Ca2CuScO3Se in P4/nmm was studied in r²SCAN, where its size of the Sc NMR quadrupolar coupling C_Q equals 34.3 MHz, its highest Sc NQR frequency equals 7.34 MHz, its zz component of the Se electric-field-gradient tensor in its principal axis system equals 1.74 ×10²¹ V/m² and its η of the EFG at Se equals 0.00.

Within r²SCAN, monoclinic AgGe₂O₂(AsO₄) in C2/c, #15 is found to have a minimum germanium–oxygen bond distance d_min of 1.72 angstrom, a minimum arsenic–oxygen bond distance d_min of 1.82 angstrom and a minimum silver–oxygen bond distance d_min of 2.36 angstrom.

Within r²SCAN, orthorhombic La₃Rh₃Si₂ in Pnma, #62 is found to have an electronic density of states at the Fermi level N(E_F) of 0.56 per eV per atom.

Within r²SCAN, tetragonal DyCuAs₂ in P4/nmm, #129 is found to have an ε_2 at 3 eV excluding the intraband (Drude) term of 13 and an ε_2 at 5 eV excluding the intraband (Drude) term of 7.8.

Within r²SCAN, Co4NiAl5 in P4/mmm is found to have a ⟨V_Bader⟩(Co) of 17.9 Å3, a ⟨V_Bader⟩(Ni) of 17.3 Å3 and a ⟨V_Bader⟩(Al) of 5.1 Å3.

Within r2SCAN+rVV10, monoclinic GdInBr₆ in C2, #5 is found to have a cell volume per atom of 33 Å3/atom.

orthorhombic FrCoAlF₆ in Imma, #74 was studied in r2SCAN+U, where its energy above the hull (EAH) equals 0.0 meV per atom, its calculated density equals 5.29 g cm⁻³ and its E_form (SOC) equals -3.249 eV per atom.

Within r²SCAN, α-BaCu₄S₃ is found to have a cell volume per atom of 18 Å3/atom. In experiments on it, the volume is 18.03 Å³/atom (diffraction).

Within r2SCAN+rVV10, Dy3TmS6 in R-3 is found to have a cell volume per atom of 25 Å3/atom.

Within r2SCAN+rVV10, triclinic C₁₂H₁₂BIN₂O₃ in P1̄, #2 is found to have a hole effective mass at 3° from the c axis of 5.7 m_e and an effective hole mass along a direction tilted 9° from the normal to the b–c plane of 17 m_e.

Li3PuO4 in I4/mmm was studied in r2SCAN+U, where its cell volume per atom equals 10 Å3/atom.

Within r²SCAN, tetragonal LiAcPt₂In in I4̄m2, #119 is found to have a Re ε_r at 633 nm wavelength of -4.5 and an optical dielectric constant (imaginary part, 633 nm) of 10.

tetragonal CuSnOS in P4/nmm, #129 was studied in r2SCAN+rVV10, where its optical reflectivity R at 450 nm equals 19 %, its optical reflectivity R at 550 nm equals 12 %, its optical reflectivity R at 633 nm equals 9 % and its optical reflectivity R at 650 nm equals 11 %.

Within r²SCAN, tetragonal Sc₅RuRh₄ in P4/mmm, #123 is found to have a zz component of the Ru electric-field-gradient tensor in its principal axis system of 3.27 ×10²¹ V/m², a η of the EFG at Ru of 0.00, a size of the Ru NMR quadrupolar coupling C_Q of 36.3 MHz and a highest Ru NQR frequency of 10.9 MHz.

Within HSE, tetragonal SbCl₃F₂ in I4̄, #82 is found to have a calculated minimum direct energy gap of 3.42 eV, a calculated E_g^SOC of 3.35 eV and a calculated smallest same-k valence-to-conduction gap with SOC of 3.40 eV.

orthorhombic La₃Si₂ in Immm, #71 was studied in r²SCAN, where its La 5d electron count per atom (filled states) equals 2.2, its barycentre of the filled part of the La 5d band referenced to the Fermi energy equals -1.61 eV, its La 4f electron count per atom (filled states) equals 0.1, its barycentre of the filled part of the La 4f band referenced to the Fermi energy equals -1.23 eV, its Si 3p electron count per atom (filled states) equals 2.9 and its barycentre of the filled part of the Si 3p band referenced to the Fermi energy equals -2.11 eV.